Compound; Symmetry; System; expt.; Method; Remark; Calculated energy band gap [eV]
yttrium scandium aluminum nitride Y2ScAlN4; R3m, rhombohedral; R3m order with 10% unlike pairs; -; LAK; -; 0.52
tantalum lead selenide TaPbSe2; P-6m2, hexagonal; -2% uniaxial strain along [11-20]; unstrained TaPbSe2 (P-6m2): band gap 0 eV (a metal, no gap); LDA; -; 0.00
wurtzite beryllium oxide; P63mc, hexagonal; -; band gap 10.4 eV; GW (G0W0 from LDA); -; 10.70
Ga2AlBN4; Pm, monoclinic; -; -; SCAN; -; 3.04
KSr2AsCl2; P-6m2, hexagonal; -; -; WC; -; 0.60
MoS2 (molybdenum disulfide); -; two-dimensional crystal, +1.5% biaxial strain in its plane; -; rev-vdW-DF2; -; 1.36
CsCl-type CaTl; -; +2.25% shear strain between [001] and [110]; -; PBE; -; 0.00
ordered Sn0.125Si0.875; P3m1, trigonal; -; -; SCAN; -; 0.00
ordered In0.75Ga0.25P; R3m, rhombohedral; -2.4% biaxial strain in the (0001) plane, other dimensions held; In0.75Ga0.25P (P63mc): band gap 1.6 eV (nanostructure, 10 K, photoluminescence assigned to band-to-band emission); PBEsol+D3(BJ); -; 0.84
ordered Sn0.5Ge0.5Te; R-3m, rhombohedral; -; -; PBEsol; doubtful: the gap is so narrow that the bands may be crossed or inverted; 0.09
MnP-type FeP; Pnma; -; -; r2SCAN; -; 0.00
ordered CaSe0.5Te0.5; P-6m2, hexagonal; -; -; HSE06; -; 2.47
tungsten titanium silicide W3TiSi5; Cm, monoclinic; -; -; r²SCAN+rVV10; -; 0.00
wurtzite magnesium oxide; -; +1.6% uniaxial strain along [0001]; unstrained MgO (Fm-3m): band gap 7.8 eV (direct); GW (G0W0 from PBE); -; 5.71
AuI (gold(I) iodide); P42/ncm, tetragonal; +4.5% biaxial strain in the (001) plane; -; PBE0; -; 3.03
strontium zirconium ruthenium oxide Sr2ZrRuO6; I4/m, tetragonal; +0.5% uniaxial strain along [100]; -; LDA; -; 0.00